Simulation summary

With HISS, we obtain for ordered NaNbSe1.5S0.5 in P3m1, no. 156 a computed direct gap E_g,dir of 1.175 eV.
With HSE06@PBE, we obtain for a freestanding sheet of tin platinum sulfide (Sn2PtS6) in C2/m, no. 12 (2 ML) a computed direct gap E_g,dir of 2.545 eV.
With r2SCAN, we obtain for the (101) surface of Tl2PtCl4Br2 in I4/mmm (22.8 Å film) a computed direct gap E_g,dir of 1.660 eV.
Calculations on the (11-20) surface of GaB3N3P in P3m1 (7.2 Å film) with HSE12s yield a computed direct gap E_g,dir of 1.553 eV.
Calculations on the (010) surface of Ag2SnSe2Te in Cmc21 (3.8 Å film) with PBEsol yield a computed direct gap E_g,dir of 0.716 eV.
Calculations on the (001) facet of AgNO3 in P2_12_12, no. 18 (5.1 Å slab) with r2SCAN+SOC yield a computed direct gap E_g,dir of 3.205 eV.
With HSE06, we obtain for KNCO in R3m a computed direct gap E_g,dir of 5.989 eV.
With mBEEF, we obtain for a freestanding sheet of TaSe2H in R3m, no. 160 (3 ML) a computed direct gap E_g,dir of 2.469 eV.
Calculations on the (100) facet of silver cadmium gallium selenide (AgCd2GaSe4) in I-42m, no. 121 (9.0 Å slab) with HSE06 yield a computed direct gap E_g,dir of 2.020 eV. In experiments on bulk AgCd2GaSe4 (Pmn21), the band gap is 1.7 eV (293 K, optical absorption edge).
With HSE06, we obtain for the (11-20) facet of ordered Ge0.5Si2.5C in P3m1, no. 156 (6.7 Å slab) a computed direct gap E_g,dir of 1.067 eV.
With r2SCAN, we obtain for the (001) facet of ordered NaBr0.2I0.8 in I4/mmm, no. 139 (15.8 Å slab) a computed direct gap E_g,dir of 4.526 eV.
Calculations on a (001) slab of gallium bromide (GaBr2) (~10 Å thick, outermost Br replaced by Cl) with HSE06 yield a computed direct gap E_g,dir of 4.180 eV.
With HSE06+D3(BJ), we obtain for beta-TeI in C2/m a computed direct gap E_g,dir of 1.625 eV. Measurements on TeI (α, P-1) find an optical gap of 1.0 eV (powder, diffuse reflectance).
With LDA, we obtain for the (110) facet of half-Heusler NaCdAs (9.2 Å slab) a computed direct gap E_g,dir of 0.322 eV.
Calculations on the (10-10) facet of rhombohedral GaF3 (7.2 Å slab) with r2SCAN yield a computed direct gap E_g,dir of 5.092 eV. Measurements on bulk GaF3 (rhombohedral, R-3c) find a band gap of 9.6 eV.
Calculations on the (010) facet of calcium lanthanum copper telluride (CaLaCuTe3) in P2_1/m, no. 11 (8.6 Å slab) with r2SCAN yield a computed direct gap E_g,dir of 1.576 eV.